* rubidium cobalt trifluoride (P4/mmm): optB86b-vdW ΔEf -2.30 eV per atom
* orthorhombic lanthanum indium oxide (Pnma), -1.2% equibiaxial strain in (001): DFT (PBEsol) hole effective mass (harmonic mean over directions) 1.002 mₑ, E_strained − E_unstrained 3.009 meV per atom, average in-plane stress (σxx + σyy)/2 (tensile > 0) -2.714 GPa
* MgNiGaO4 (Imma): DFT (r2SCAN) density 5.212 g cm⁻³, ⟨dNN⟩ 1.893 angstrom, a-axis length 5.830 angstrom, cell parameter along the b axis 5.905 angstrom, unit cell dimension c 8.023 angstrom, Ni-site bond length averaged over the 6 nearest neighbours 1.970 angstrom
* Cd5ZnSTe5 (Pmm2): WC electron band mass 0.06 mₑ
* WSeTe (P1): DFT-LDA (remark: doubtful: it includes the strain energy of another functional's geometry) ΔEf -0.21 eV per atom
* HfPdSb (P-62m): TM ΔEf -0.65 eV per atom
* BeHg4Se3S2 (Imm2): SG4 calculated band gap 0.00 eV
* B2 MnPd, under biaxial strain of -3% in the (111) plane, other dimensions fixed: r2SCAN+SOC (remark: not the ground state) net magnetization 2.25 Bohr magnetons per atom
* Ca2CrN3 (P-1): hybrid DFT (HSE06) calculated band gap 2.05 eV
* C6H14N8NiO2 (P21/c), under an applied pressure of 2 GPa: r2SCAN+rVV10 a-axis length 5.224 angstrom, density 1.983 g cm⁻³, ⟨dNN⟩ 1.166 angstrom, smallest first-neighbour distance of hydrogen 1.013 angstrom, d_max from H to its first coordination shell 1.093 angstrom; vs measured: C6H14N8NiO2 (P21/c): a = 5.438, b = 6.677, c = 15.437 Å (single crystal, 100 K, single-crystal X-ray diffraction, on the paper's own axes)
* CaMg2Au2 (I4/mmm): MACE-MPA-0 (machine-learned potential) (remark: without LO-TO splitting) highest Γ-point phonon frequency 273 1/cm
* Al3BN4 (P-6m2): PET-OMAD-S (machine-learned potential) cell volume per atom 9.0 Å³ per atom
* Ge3In2Te6 (R-3m), in the unit cell of Ge3Bi2Te6: hybrid DFT (HSE06) calculated lowest direct bandgap 0.796 eV
* Pt2HfGe2 (I4/mmm): SevenNet-l3i5 (machine-learned potential) (remark: doubtful: it relaxed to a cell whose proportions differ from the given one's by over 8%; without LO-TO splitting) highest Γ-point phonon frequency 308 1/cm
* Nb2AuAl3 (R-3m): RPA@r2SCAN ΔEf -0.45 eV per atom
* Mg4Zn3CdSe8 (C2), +4.5% strain applied along the [001] axis: AM05 calculated band gap 1.79 eV